| compound | symmetry | system | theory | remark | result | experiment |
|---|---|---|---|---|---|---|
| PbHf6As2 | P3, No. 143 | - | MACE-MPA-0 (machine-learned potential) | - | lowest zone-center optical phonon frequency (negative if imaginary) 49.58 1/cm | - |
| silicon dioxide (SiO2) | P6_322, No. 182 | -3% strain along the [1-100] axis, no transverse cell relaxation | HSE06 hybrid DFT | doubtful | hole effective mass m_h* harmonically averaged over directions 1.852 m_e | - |
| ScSr2O3F | P4/nmm, No. 129 | - | SevenNet-l3i5 (machine-learned potential) | - | enthalpy of formation -3.29 eV atom⁻¹ | - |
| Ti5Cr | Cmmm | - | rMS-RPBEl | - | calculated bandgap energy 0.00 eV | - |
| In4GaB2P7 | Imm2 | - | HSE12 | - | calculated bandgap energy 1.23 eV | - |
| BeHg3S2Se2 | Cmm2, No. 35 | - | r2SCAN meta-GGA | - | Debye temperature from elastic constants 195.6 K | - |
| ordered Ge0.125Si0.875 | Cm, No. 8 | - | DFT (PBEsol) | - | hole effective mass m_h* harmonically averaged over directions 0.202 m_e | - |
| europium diiodide (EuI2) | Pnma, No. 62 | - | DFT (PBEsol) | - | cell parameter a 12.06 Å; length of lattice vector b 4.745 Å; c-axis lattice parameter 8.227 Å; ρ 5.726 g/cm^3; mean NN distance 3.238 Å | a = 12.267, b = 4.888, c = 8.37 Å (293 K, diffraction, on the paper's own axes); EuI2 (phase not stated): density = 5.5 g/cm³ (298 K) |
| SnAu2K2Te4 | C222, No. 21 | - | HSE06 hybrid DFT | - | calculated min. direct gap 0.847 eV; median energy of optical excitations 4.178 eV | - |
| InAg8 | I4/mmm, No. 139 | - | PET-MAD-S 1.6 (machine-learned potential) | - | enthalpy of formation -0.01 eV atom⁻¹ | - |
| CO2 | Pnma | - | HSE06+D3(BJ) | doubtful: it includes the strain energy of another functional's geometry | enthalpy of formation -1.34 eV atom⁻¹ | - |
| Mn2MgGeO6 | R3, No. 146 | with the lattice vectors of MgMn2SnO6 | r2SCAN meta-GGA | - | maximum site-projected spin moment 4.410 Bohr magnetons | - |
| Al4Pt2Mg3 | C2/m, No. 12 | with the lattice vectors of Mg3Pt2Ga4 | TPSS | - | near-Fermi-level density of states (DOS, window half-width ≈ 0.2 eV) 0.293 states/eV per atom | - |
| Sn3O | P4/mmm, No. 123 | - | r2SCAN meta-GGA | - | volume per atom 22.6 A^3/atom | - |
| HgEu | Pm-3m, No. 221 | starting prototype: CsCl | DFT (PBEsol) | - | cell parameter a 3.797 Å; ρ 10.69 g/cm^3; mean NN distance 3.288 Å; minimum distance from Hg to any other atom 3.288 Å | a = 3.88 Å (CsCl type, 298 K) |
| AuAlTe2 | I-42d | - | DFT (PBEsol) | - | stiffness matrix element C33 72.21 GPa; stiffness matrix element C44 26.93 GPa; polycrystalline Poisson's ratio ν (Hill average) 0.344; aggregate compressional wave velocity V_P 3.519 km/s; polycrystalline shear wave velocity 1.717 km/s; Debye temperature from elastic constants 185.9 K | - |
| dizirconium silicide (Zr2Si) | Pnma, No. 62 | (001) in-plane biaxial strain of -1.2% | DFT-LDA | - | near-Fermi-level density of states (DOS, window half-width ≈ 0.4 eV) 1.015 states/eV per atom | - |
| TbPdAl5 | P4/mmm | - | HSE06 hybrid DFT | - | polycrystalline shear wave velocity 3.594 km/s; Debye temperature from elastic constants 449.8 K | - |
| Co3Mn | P6_3/mmc, No. 194 | (0001) in-plane biaxial strain of -1% | r2SCAN meta-GGA | - | near-Fermi-level density of states (DOS, window half-width ≈ 0.2 eV) 0.855 states/eV per atom; spin polarization P close to the Fermi level -65.89 %; maximum site-projected spin moment 3.436 Bohr magnetons | unstrained Co0.75Mn0.25 (alloy, Fm-3m): ordered moment = 0.6 μB (for Co, average moment) |
| Mg2HgTe3 | Imm2, No. 44 | - | r2SCAN meta-GGA | - | lowest zone-center optical phonon frequency (negative if imaginary) 30.68 1/cm | - |
| lanthanum orthoferrite (LaFeO3) | R-3c, No. 167 | FM configuration | SOGGA | - | volume per atom 11.1 A^3/atom | LaFeO3 (Pnma): volume = 12.14 Å³/atom (275 K, diffraction) |
| R-niobium(V) oxide | C2/m, No. 12 | +2.4% strain along the [001] axis, no transverse cell relaxation | vdW-DF3-opt1 | - | electron band mass 0.72 m_e | Nb2O5 (α): electron mass = 4 m_e (oxygen-deficient, n-type, Seebeck effect) |
| OsO2F4 | P6_1, No. 169 | +1.5% (0001) biaxial strain, out-of-plane dimension fixed | r2SCAN+D3(BJ) | - | calculated bandgap energy 2.43 eV | - |
| AlCuMg2 | P6_3/mmc, No. 194 | - | SevenNet-l3i5 (machine-learned potential) | - | stiffness matrix element C44 22.71 GPa; polycrystalline Poisson's ratio ν (Hill average) 0.343; aggregate compressional wave velocity V_P 5.406 km/s; polycrystalline shear wave velocity 2.646 km/s; Debye temperature from elastic constants 340.8 K | - |